{"formula": "2H-gold", "xc": "DFT-PBEsol", "density [g/cm³]": 18.89, "lattice constant a [Å]": 2.877, "lattice constant c [Å]": 4.829, "expt.": "a = 2.9, c = 4.88 Å (diffraction); Au (fc cubic, Fm-3m): density = 19.3 g/cm³ (293 K)"}
{"formula": "In₂GaN₃", "sg": "P3m1", "xc": "PET-OMat-S+D3(BJ) (machine-learned potential)", "volume [Å³/atom]": 14.3}
{"formula": "PbSe (lead monoselenide)", "sg": "Fm-3m", "case": "lattice fixed to that of PbS", "xc": "PBEsol+SOC", "calculated smallest direct gap [eV]": 0.281, "expt.": "unstrained PbSe (rocksalt, Fm-3m): smallest direct gap = 0.29 eV (300 K, direct)"}
{"formula": "ZrNb₅N₆", "sg": "R32", "xc": "DFT-r2SCAN", "volume [Å³/atom]": 10.9}
{"formula": "CoAl (cobalt monoaluminide)", "sg": "R-3m", "case": "ferromagnetic (11-20) planes stacked antiferromagnetically", "xc": "DFT-PBEsol", "density of states within about 0.4 eV of the Fermi level [states/eV per atom]": 1.046, "largest spin moment on one atom [μB]": 0.000, "energy relative to the ferromagnetic start [meV per Co atom]": 10.85}
{"formula": "TaNbCN", "sg": "Pmm2", "case": "+1% [010] uniaxial strain", "xc": "PET-OMat-S (machine-learned potential)", "energy relative to the unstrained cell [meV/atom]": 1.520, "uniaxial stress, positive in tension [GPa]": 4.397}
{"formula": "ordered MgS₀.₆Se₀.₄", "sg": "R3m", "xc": "DFT-r2SCAN", "hole mass (harmonic mean over directions) [m_e]": 0.794}
{"formula": "Ti₃Ag", "sg": "Pm-3m", "case": "(001) biaxial strain, ε = +2%", "xc": "DFT-r2SCAN", "remark": "doubtful", "density of states within about 0.2 eV of the Fermi level [states/eV per atom]": 1.257, "mean Fermi velocity [10⁵ m/s]": 1.987, "spin polarisation near the Fermi level [%]": -4.17, "largest spin moment on one atom [μB]": 0.693}